PBE predicts that tetragonal AlFe₃Co₂Ni₂ (I4mm) (remark: doubtful: it includes the strain energy of another functional's geometry) has an E_mix (ref. Fe₂CoNi and Al₂CoNi, both P4/mmm) of -8.354 meV per atom.
Experiment gives Ga0.5In0.5As (alloy, F-43m) a band gap of 0.72 eV (polycrystal, 300 K, direct, n = 5e16 to 2.5e18 cm-3, photoconductivity). RPBE gives germanium substituting for arsenic (GeAs) in CuAu-I ordered InGaAs₂ (1 in 16) a theoretical width of the largest electronic gap close to EF of 0.298 eV and a theoretical gap between the highest occupied and lowest unoccupied levels of 0.000 eV.
SevenNet-0 (machine-learned potential) predicts that orthorhombic Sc₂In₂AlN₅ (Imm2) has an enthalpy of formation of -0.8 eV atom⁻¹.
r2SCAN predicts that phosphorus substituting for sulfur (PS) (site 2 of 2) in rhombohedral Cd₃SSe₂ (R3) (1 in 4) has a ΔE_sub of 2.5 eV.
PBEsol predicts that the (100) monoclinic TiWNi₄ surface (C2/m) (7.7 Å film) has a vacuum work function of 5.0 eV.
PBE predicts that H substituting for O (next to 1 Mo) in WMoO6 (P4mm) (1 in 24) (remark: doubtful) has a total spin moment per cell of 0.000 μ_B and a largest single-site spin moment (m_max) of 0.000 μ_B.
In experiments on AlAs (F-43m), the ionisation energy is 6 eV. PBEsol predicts that the (112̄0) WZ AlAs surface (10.0 Å film) has an ionisation energy of 5.5 eV.
In experiments on undoped Cu2O (cuprite, Pn-3m), the band gap is 2.17 eV. LDA gives nitrogen substituting for oxygen (NO) in cubic Cu₂O (Pn3̄m) (25% N) a theoretical width of the largest electronic gap close to EF of 0.791 eV and a theoretical gap between the highest occupied and lowest unoccupied levels of 0.000 eV.
PBE gives monoclinic Si₂CGe (Cm) a cell length a of 13.28 angstrom, a lattice parameter b of 3.459 angstrom and a cell length c of 12.06 angstrom.
PET-MAD-S 1.6 (machine-learned potential) gives monoclinic Na₄TlCl₄Br (C2/m) a cell volume per atom of 25 Å³/atom.
PBE gives the (010) monoclinic GeSiN₂O surface (Cc) (5.6 Å film) an electron affinity (EA) of 4.2 eV.
In the lab, bulk HgTe (zincblende, F-43m) shows a band gap of 0.0 eV (298 K, zero-gap, direct). HSE06@PBE gives the (101̄0) trigonal HgTe surface (P3₂21) (13.7 Å film) a theoretical energy band gap of 1.3 eV.
BLYP predicts that Zn2SO (P-4m2) has a cell volume per atom of 17 Å³/atom.
rSCAN gives the (111) cubic PbF₂ surface (6.9 Å film) an ionisation energy of 7.0 eV.
In experiments on HfO2 (monoclinic, P21/c), the smallest direct gap is 5.61 eV (powder, 300 K, diffuse reflectance). PBEsol gives tetragonal HfO₂ a theoretical direct band gap of 4.734 eV.
r2SCAN predicts that a neutral Si vacancy (next to 1 Ge, 1 Si and 4 Ti) in HfTiSi3Ge (Cm) (24-atom cell) has a density of electronic states g(E) within roughly 0.4 eV on either side of the Fermi level of 0.287 states/eV per atom.